Calculated properties

Ba4CuAu2 in C2/m by HSE06 -> volume 41.1 Å³/atom
monoclinic ScGaSi2O7 in C2, monoclinic by SevenNet-l3i5 (machine-learned potential) -> volume 11.2 Å³/atom
tetragonal ScTiTaO6 in P4_2nm, tetragonal by SevenNet-0+D3(BJ) (machine-learned potential) -> volume 11.5 Å³/atom
Ba2ZrTiO6 in Fm-3m by rigid-ion Morse (force field) -> volume 13.7 Å³/atom
orthorhombic CoAg2Al2 in Fmmm, orthorhombic by SevenNet-0 (machine-learned potential) -> volume 15.7 Å³/atom
CdHg2Zn2Se5 in I-4m2 by PET-OMat-S (machine-learned potential) -> volume 27.6 Å³/atom
VSnSe4 in C2/m by rVV10 -> volume 24.0 Å³/atom
CsKAgSb in Ama2 by r2SCAN -> volume 38.9 Å³/atom
ZrTiI4 in Cm by HSE06+D3 -> volume 31.1 Å³/atom
orthorhombic Zr6FeCo5 in Cmmm, orthorhombic by PBEsol -> volume 15.5 Å³/atom
tetragonal LaInO in P4/nmm, tetragonal by r2SCAN -> volume 23.9 Å³/atom
cubic Fe3As in Pm-3m, cubic by MACE-MPA-0 (machine-learned potential) -> volume 12.1 Å³/atom
tetragonal barium hydride chloride in P4/nmm, tetragonal by PBEsol -> volume 22.2 Å³/atom; vs measured: volume 23.32 Å³/atom (diffraction)
monoclinic BaNiPtP3 in P2_1/c, monoclinic by PET-OMat-S (machine-learned potential) -> volume 21.8 Å³/atom
hexagonal LiAuC2 in P-6m2, hexagonal by PET-OMAD-S (machine-learned potential) -> volume 15.8 Å³/atom
Pt2Te in P63/mmc by r2SCAN -> volume 19.6 Å³/atom